First-principles data

Crystal  Space group  Case  Functional  Remark  Result  experiment
Li3ClI2  Imm2, No. 44  -  HSE06  -  calculated bandgap energy 5.16 eV  -
Co2WGe3  P-4m2, No. 115  -  PBEsol  -  second-order elastic constant C33 296.2 GPa; second-order elastic constant C44 49.44 GPa; Hill-averaged Poisson ratio 0.333; polycrystalline longitudinal elastic wave velocity vl 5.218 km s⁻¹; aggregate shear-wave velocity VS 2.614 km s⁻¹; Debye temperature ΘD from the average sound velocity 357.9 K  -
ordered SnAs0.75P0.25  Pm-3m, No. 221  -  PET-OMat-S (machine-learned potential)  -  Hill shear modulus 38.94 GPa; modulus of elasticity (Hill average) 97.90 GPa; second-order elastic constant C11 161.8 GPa; second-order elastic constant C12 19.89 GPa; second-order elastic constant C44 25.45 GPa; Hill-averaged Poisson ratio 0.257  -
TiPt2Al4  R-3m, No. 166  (11-20) in-plane biaxial strain of +1.5%  OFR2  -  DOS within ~0.2 eV of EF 0.489 states/eV per atom; spin polarization near EF 58.40 %; largest single-site spin moment (m_max) 0.668 μB  -
RuInO4  P2_1/c, No. 14  -  MACE-MPA-0 (machine-learned potential)  -  Hill shear modulus 61.68 GPa; modulus of elasticity (Hill average) 165.3 GPa; Hill-averaged Poisson ratio 0.340; polycrystalline longitudinal elastic wave velocity vl 6.311 km s⁻¹; aggregate shear-wave velocity VS 3.108 km s⁻¹; Debye temperature ΘD from the average sound velocity 452.2 K  -
URuGa5  P4/mmm, No. 123  -  SOGGA  -  DOS within ~0.4 eV of EF 0.830 states/eV per atom; largest single-site spin moment (m_max) 1.701 μB  -
Zn2Pt3  R-3m, No. 166  -  PET-OMat-S (machine-learned potential)  without LO-TO splitting  top zone-centre optical mode 215 1/cm  -
CrPt9Au2  P4/mmm, No. 123  -  r²SCAN  doubtful  volume 15.5 Å^3/atom  -
W3S2Se2Te2  P3m1, No. 156  1.5 GPa  r2SCAN+D3(BJ)  -  calculated lowest direct band-gap energy E_dir 1.587 eV  -
CdAt2  I-42d, No. 122  -  HSE06  -  B0 5 GPa  -
K2OsBr6  Fm-3m, No. 225  -2% axial strain in the [111] direction  PBEsol  -  DOS within ~0.2 eV of EF 0.521 states/eV per atom; spin polarization near EF -95.11 %; largest single-site spin moment (m_max) 1.282 μB; ΔE vs. the undeformed cell 1.026 meV/atom; axial stress under uniaxial loading (tensile positive) -0.497 GPa  -
Co3PdTe8  C2/m, No. 12  uniaxially strained by +1.6% along [010], zero transverse strain  PBEsol  -  DOS within ~0.4 eV of EF 0.547 states/eV per atom; ΔE vs. the undeformed cell 2.085 meV/atom; axial stress under uniaxial loading (tensile positive) 1.820 GPa  -
ordered Rb0.5Na0.5BaP  P-4m2, No. 115  -  AM05  -  second-order elastic constant C13 13.33 GPa; second-order elastic constant C33 49.76 GPa; second-order elastic constant C44 6.16 GPa; Hill-averaged Poisson ratio 0.324; polycrystalline longitudinal elastic wave velocity vl 3.359 km s⁻¹; aggregate shear-wave velocity VS 1.713 km s⁻¹  -
TiSiC2  P-4m2  -  r²SCAN  -  lowest optical-branch frequency at the BZ center (negative for an imaginary mode) 274.9 1/cm  -
ZnPd2In  Fm-3m, No. 225  -  PBEsol  -  a-axis length 6.284 angstrom; ρ 10.52 g/cm³; average nearest-neighbor distance 2.721 angstrom; smallest separation between any palladium atom and another atom 2.721 angstrom  -
BaPbHgO2I2  Cm, No. 8  -  MACE-MPA-0+D3(BJ) (machine-learned potential)  -  Hill shear modulus 13.98 GPa; modulus of elasticity (Hill average) 36.83 GPa; Hill-averaged Poisson ratio 0.317; polycrystalline longitudinal elastic wave velocity vl 2.705 km s⁻¹; aggregate shear-wave velocity VS 1.400 km s⁻¹; Debye temperature ΘD from the average sound velocity 154.3 K  -
HgZn3S2Se2  R3m  -1% biaxial strain in the (0001) plane  r²SCAN  -  volume 22.3 Å^3/atom  -
Nb3V  Cmcm  -2% uniaxial strain along [001]  LDA  -  DOS within ~0.2 eV of EF 1.526 states/eV per atom  -
GaBN2  C2/m, No. 12  -  r2SCAN+rVV10  -  volume 11.1 Å^3/atom  -
CoNi3Ge2  P4mm, No. 99  (001) in-plane biaxial strain of +1.6%  r²SCAN  -  optical reflectivity at a wavelength of 589 nm 56.37 %; refractive index n (λ = 589 nm) 3.340; extinction coefficient at 589 nm 3.433; refractive index n (λ = 193 nm) 1.379; extinction coefficient at 193 nm 2.048  -
RbTaP2O8  C2/m  -  r²SCAN  doubtful  average electron effective mass 1.33 m0  -
CoCu4Al5  C2/m, No. 12  -  MACE-MPA-0 (machine-learned potential)  -  Hill shear modulus 63.93 GPa; modulus of elasticity (Hill average) 163.8 GPa; Hill-averaged Poisson ratio 0.281; polycrystalline longitudinal elastic wave velocity vl 6.223 km s⁻¹; aggregate shear-wave velocity VS 3.434 km s⁻¹; Debye temperature ΘD from the average sound velocity 475.9 K  -
NaTiPO5  C2/c, No. 15  -  SevenNet-0+D3(BJ) (machine-learned potential)  without LO-TO splitting  top zone-centre optical mode 1042 1/cm  -
B4BiAsSb2  Amm2  -1.6% biaxial strain in the (001) plane  evGW0@r2SCAN  -  absorption edge at α = 10 μm⁻¹ 3.186 eV; optical reflectivity at a wavelength of 589 nm 30.98 %; refractive index n (λ = 589 nm) 3.510; extinction coefficient at 589 nm 0.040; refractive index n (λ = 193 nm) 2.287; extinction coefficient at 193 nm 3.324  -
LaMnSiN  P4/nmm, No. 129  ferromagnetic (001) planes stacked antiferromagnetically  HSE12  -  DOS within ~0.4 eV of EF 0.283 states/eV per atom; largest single-site spin moment (m_max) 3.381 μB  -
ordered Hf0.75Ti0.25S2  -  sheet, lattice fixed to that of Hf3TiSe8  HISS  -  calculated bandgap energy 2.27 eV  -
Co3Ni7  Amm2, No. 38  -  LDA  -  DOS within ~0.2 eV of EF 1.304 states/eV per atom; spin polarization near EF -75.02 %; largest single-site spin moment (m_max) 1.596 μB  -
Mo3Co3Cu  R3m, No. 160  12 GPa  r²SCAN  -  magnetic moment 0.63 μB/atom  -
Hf3S4Te2  C2/m, No. 12  -  optB86b-vdW  -  DOS within ~0.2 eV of EF 0.147 states/eV per atom  -
TaCo2Al  Fm-3m  -1% biaxial strain in the (110) plane  vdW-DF-cx  -  magnetic moment 0.41 μB/atom  unstrained TaCo2Al (Fm-3m): saturation moment per atom 0.375 μB
Mg2Al2S3Te2  P-3m1  -  rev-vdW-DF2  without LO-TO splitting  top zone-centre optical mode 548 1/cm  -
ordered CdSe0.5Te0.5  Pmn2_1, No. 31  -  PBEsol  -  Hill shear modulus 14.57 GPa; modulus of elasticity (Hill average) 39.56 GPa; Hill-averaged Poisson ratio 0.357; polycrystalline longitudinal elastic wave velocity vl 3.374 km s⁻¹; aggregate shear-wave velocity VS 1.591 km s⁻¹  -